First-principles data

At the r²SCAN level, YSc3Ni4 [R-3m] shows a current spin polarization (I_maj − I_min)/(I_maj + I_min) of 0.00 %, a lowest intraband plasma frequency over all polarization directions of 4.42 eV, an intraband plasma frequency maximised over crystal directions of 4.76 eV, a ρλ figure of merit of 11.0 10⁻¹⁶ Ω m², a ρλ figure of merit along the optimum axis of 10.6 10⁻¹⁶ Ω m² and a highest ρλ among the transport axes of 11.8 10⁻¹⁶ Ω m². According to r²SCAN, TmMn4Al8 [I4/mmm] has a current spin polarization (I_maj − I_min)/(I_maj + I_min) of 0.00 %, a lowest intraband plasma frequency over all polarization directions of 2.31 eV, an intraband plasma frequency maximised over crystal directions of 3.14 eV, a ρλ figure of merit of 28.3 10⁻¹⁶ Ω m², a ρλ figure of merit along the optimum axis of 19.3 10⁻¹⁶ Ω m² and a highest ρλ among the transport axes of 36.9 10⁻¹⁶ Ω m². At the r²SCAN level, Fe3CoAl4 [P4/mmm] shows a current spin polarization (I_maj − I_min)/(I_maj + I_min) of 0.00 %, a lowest intraband plasma frequency over all polarization directions of 2.68 eV, an intraband plasma frequency maximised over crystal directions of 2.82 eV, a ρλ figure of merit of 27.0 10⁻¹⁶ Ω m², a ρλ figure of merit along the optimum axis of 23.9 10⁻¹⁶ Ω m² and a highest ρλ among the transport axes of 36.5 10⁻¹⁶ Ω m². At the r²SCAN level, Fe5Co4 [I4/mmm] shows a current spin polarization (I_maj − I_min)/(I_maj + I_min) of 73 %, a lowest intraband plasma frequency over all polarization directions of 6.67 eV, an intraband plasma frequency maximised over crystal directions of 6.75 eV, a ρλ figure of merit of 9.3 10⁻¹⁶ Ω m², a ρλ figure of merit along the optimum axis of 8.4 10⁻¹⁶ Ω m² and a highest ρλ among the transport axes of 9.9 10⁻¹⁶ Ω m². According to r²SCAN, YCr2Al20 [Fd-3m] has a current spin polarization (I_maj − I_min)/(I_maj + I_min) of -12 %, a lowest intraband plasma frequency over all polarization directions of 2.97 eV, an intraband plasma frequency maximised over crystal directions of 2.97 eV, a ρλ figure of merit of 23.6 10⁻¹⁶ Ω m², a ρλ figure of merit along the optimum axis of 23.6 10⁻¹⁶ Ω m² and a highest ρλ among the transport axes of 23.6 10⁻¹⁶ Ω m². At the r²SCAN level, Ba2AgAl7 [P-4m2] shows a current spin polarization (I_maj − I_min)/(I_maj + I_min) of 0.00 %, a lowest intraband plasma frequency over all polarization directions of 2.39 eV, an intraband plasma frequency maximised over crystal directions of 3.93 eV, a ρλ figure of merit of 24.1 10⁻¹⁶ Ω m², a ρλ figure of merit along the optimum axis of 19.9 10⁻¹⁶ Ω m² and a highest ρλ among the transport axes of 41.8 10⁻¹⁶ Ω m². According to r²SCAN, FeCo4Al3 [Im-3m] has a current spin polarization (I_maj − I_min)/(I_maj + I_min) of 100 %, a lowest intraband plasma frequency over all polarization directions of 3.15 eV, an intraband plasma frequency maximised over crystal directions of 3.15 eV, a ρλ figure of merit of 18.0 10⁻¹⁶ Ω m², a ρλ figure of merit along the optimum axis of 18.0 10⁻¹⁶ Ω m² and a highest ρλ among the transport axes of 18.0 10⁻¹⁶ Ω m². According to r²SCAN, Ni7Si3 [C2/m] has a current spin polarization (I_maj − I_min)/(I_maj + I_min) of 0.00 %, a lowest intraband plasma frequency over all polarization directions of 3.15 eV, an intraband plasma frequency maximised over crystal directions of 4.36 eV, a ρλ figure of merit of 12.6 10⁻¹⁶ Ω m², a ρλ figure of merit along the optimum axis of 10.3 10⁻¹⁶ Ω m² and a highest ρλ among the transport axes of 16.3 10⁻¹⁶ Ω m². At the r²SCAN level, Ta5Mo3 [P4/mmm] shows a current spin polarization (I_maj − I_min)/(I_maj + I_min) of 0.00 %, a lowest intraband plasma frequency over all polarization directions of 5.44 eV, an intraband plasma frequency maximised over crystal directions of 7.34 eV, a ρλ figure of merit of 7.0 10⁻¹⁶ Ω m², a ρλ figure of merit along the optimum axis of 5.8 10⁻¹⁶ Ω m² and a highest ρλ among the transport axes of 11.7 10⁻¹⁶ Ω m². According to r²SCAN, MnNi7 [Fm-3m] has a current spin polarization (I_maj − I_min)/(I_maj + I_min) of 39 %, a lowest intraband plasma frequency over all polarization directions of 6.35 eV, an intraband plasma frequency maximised over crystal directions of 6.35 eV, a ρλ figure of merit of 6.4 10⁻¹⁶ Ω m², a ρλ figure of merit along the optimum axis of 6.4 10⁻¹⁶ Ω m² and a highest ρλ among the transport axes of 6.4 10⁻¹⁶ Ω m². At the r²SCAN level, MnRh5Zn6 [Immm] shows a current spin polarization (I_maj − I_min)/(I_maj + I_min) of 0.00 %, a lowest intraband plasma frequency over all polarization directions of 3.93 eV, an intraband plasma frequency maximised over crystal directions of 4.45 eV, a ρλ figure of merit of 17.0 10⁻¹⁶ Ω m², a ρλ figure of merit along the optimum axis of 15.2 10⁻¹⁶ Ω m² and a highest ρλ among the transport axes of 19.1 10⁻¹⁶ Ω m². According to r²SCAN, Ta2Ni3Ge [P63/mmc] has a current spin polarization (I_maj − I_min)/(I_maj + I_min) of 19 %, a lowest intraband plasma frequency over all polarization directions of 2.80 eV, an intraband plasma frequency maximised over crystal directions of 3.89 eV, a ρλ figure of merit of 16.4 10⁻¹⁶ Ω m², a ρλ figure of merit along the optimum axis of 12.1 10⁻¹⁶ Ω m² and a highest ρλ among the transport axes of 20.0 10⁻¹⁶ Ω m². According to r²SCAN, MnIrSi [Pnma] has a current spin polarization (I_maj − I_min)/(I_maj + I_min) of 0.00 %, a lowest intraband plasma frequency over all polarization directions of 0.47 eV, an intraband plasma frequency maximised over crystal directions of 0.53 eV, a ρλ figure of merit of 411.7 10⁻¹⁶ Ω m², a ρλ figure of merit along the optimum axis of 379.0 10⁻¹⁶ Ω m² and a highest ρλ among the transport axes of 449.9 10⁻¹⁶ Ω m². According to r²SCAN, Al [Fm-3m] has a current spin polarization (I_maj − I_min)/(I_maj + I_min) of 0.00 %, a lowest intraband plasma frequency over all polarization directions of 12.33 eV, an intraband plasma frequency maximised over crystal directions of 12.33 eV, a ρλ figure of merit of 5.4 10⁻¹⁶ Ω m², a ρλ figure of merit along the optimum axis of 5.4 10⁻¹⁶ Ω m² and a highest ρλ among the transport axes of 5.4 10⁻¹⁶ Ω m². In the lab, it shows a product of resistivity and mean free path of 7.6 10⁻¹⁶ Ω m² (single crystal, by Fuchs' model, residual resistivity against thickness). At the r²SCAN level, Ca2Rh3Si [R-3m] shows a current spin polarization (I_maj − I_min)/(I_maj + I_min) of 0.00 %, a lowest intraband plasma frequency over all polarization directions of 3.82 eV, an intraband plasma frequency maximised over crystal directions of 5.22 eV, a ρλ figure of merit of 15.0 10⁻¹⁶ Ω m², a ρλ figure of merit along the optimum axis of 10.9 10⁻¹⁶ Ω m² and a highest ρλ among the transport axes of 18.4 10⁻¹⁶ Ω m². At the r²SCAN level, NiCuZn2 [P4/mmm] shows a current spin polarization (I_maj − I_min)/(I_maj + I_min) of 0.00 %, a lowest intraband plasma frequency over all polarization directions of 6.60 eV, an intraband plasma frequency maximised over crystal directions of 8.75 eV, a ρλ figure of merit of 8.2 10⁻¹⁶ Ω m², a ρλ figure of merit along the optimum axis of 6.6 10⁻¹⁶ Ω m² and a highest ρλ among the transport axes of 9.3 10⁻¹⁶ Ω m². According to r²SCAN, Heusler Co2MnSi [Fm-3m] has a current spin polarization (I_maj − I_min)/(I_maj + I_min) of 100 %, a lowest intraband plasma frequency over all polarization directions of 4.86 eV, an intraband plasma frequency maximised over crystal directions of 4.86 eV, a ρλ figure of merit of 12.7 10⁻¹⁶ Ω m², a ρλ figure of merit along the optimum axis of 12.7 10⁻¹⁶ Ω m² and a highest ρλ among the transport axes of 12.7 10⁻¹⁶ Ω m². At the r²SCAN level, LaAl3Ge3 [R-3] shows a current spin polarization (I_maj − I_min)/(I_maj + I_min) of 0.00 %, a lowest intraband plasma frequency over all polarization directions of 0.36 eV, an intraband plasma frequency maximised over crystal directions of 0.54 eV, a ρλ figure of merit of 544.9 10⁻¹⁶ Ω m², a ρλ figure of merit along the optimum axis of 455.4 10⁻¹⁶ Ω m² and a highest ρλ among the transport axes of 897.3 10⁻¹⁶ Ω m². At the r²SCAN level, TaAl2 [I41/amd] shows a current spin polarization (I_maj − I_min)/(I_maj + I_min) of 0.00 %, a lowest intraband plasma frequency over all polarization directions of 2.56 eV, an intraband plasma frequency maximised over crystal directions of 3.20 eV, a ρλ figure of merit of 25.5 10⁻¹⁶ Ω m², a ρλ figure of merit along the optimum axis of 21.9 10⁻¹⁶ Ω m² and a highest ρλ among the transport axes of 37.4 10⁻¹⁶ Ω m². According to r²SCAN, Y3Ni5Al19 [Cmcm] has a current spin polarization (I_maj − I_min)/(I_maj + I_min) of 0.00 %, a lowest intraband plasma frequency over all polarization directions of 1.81 eV, an intraband plasma frequency maximised over crystal directions of 3.76 eV, a ρλ figure of merit of 30.3 10⁻¹⁶ Ω m², a ρλ figure of merit along the optimum axis of 17.6 10⁻¹⁶ Ω m² and a highest ρλ among the transport axes of 56.2 10⁻¹⁶ Ω m². According to r²SCAN, W3Al2GeSi3 [C2] has a current spin polarization (I_maj − I_min)/(I_maj + I_min) of 0.00 %, a lowest intraband plasma frequency over all polarization directions of 2.30 eV, an intraband plasma frequency maximised over crystal directions of 3.65 eV, a ρλ figure of merit of 22.9 10⁻¹⁶ Ω m², a ρλ figure of merit along the optimum axis of 15.9 10⁻¹⁶ Ω m² and a highest ρλ among the transport axes of 31.3 10⁻¹⁶ Ω m². At the r²SCAN level, L12 TiAl3 [Pm-3m] shows a current spin polarization (I_maj − I_min)/(I_maj + I_min) of 0.00 %, a lowest intraband plasma frequency over all polarization directions of 6.05 eV, an intraband plasma frequency maximised over crystal directions of 6.05 eV, a ρλ figure of merit of 9.4 10⁻¹⁶ Ω m², a ρλ figure of merit along the optimum axis of 9.4 10⁻¹⁶ Ω m² and a highest ρλ among the transport axes of 9.4 10⁻¹⁶ Ω m². At the r²SCAN level, Ti5VRh6 [Immm] shows a current spin polarization (I_maj − I_min)/(I_maj + I_min) of 0.00 %, a lowest intraband plasma frequency over all polarization directions of 2.38 eV, an intraband plasma frequency maximised over crystal directions of 3.20 eV, a ρλ figure of merit of 19.4 10⁻¹⁶ Ω m², a ρλ figure of merit along the optimum axis of 13.2 10⁻¹⁶ Ω m² and a highest ρλ among the transport axes of 28.6 10⁻¹⁶ Ω m². At the r²SCAN level, W2CuAl5 [P-4m2] shows a current spin polarization (I_maj − I_min)/(I_maj + I_min) of 0.00 %, a lowest intraband plasma frequency over all polarization directions of 0.61 eV, an intraband plasma frequency maximised over crystal directions of 1.59 eV, a ρλ figure of merit of 151.8 10⁻¹⁶ Ω m², a ρλ figure of merit along the optimum axis of 69.3 10⁻¹⁶ Ω m² and a highest ρλ among the transport axes of 375.2 10⁻¹⁶ Ω m².